compound  symmetry  system  measured  method  remark  highest-frequency Γ mode without LO–TO splitting [cm^-1]
LaSc2F3At6  #8  -  -  HSE06+D3(BJ)  without LO-TO splitting  299
KNa2ZnH5  #71  -1.5% biaxial strain in the (001) plane, other dimensions held  -  r2SCAN  without LO-TO splitting  1351
4H-SnS2  P63mc  +3.6% shear strain between [0001] and [1-100]  unstrained SnS2 (P-3m1): highest zone-centre phonon = 339 cm⁻¹ (single crystal, room-temperature far-infrared reflectivity)  r2SCAN+D3(BJ)  without LO-TO splitting  363
BaAg2Se2  #141  -  -  r2SCAN  without LO-TO splitting  240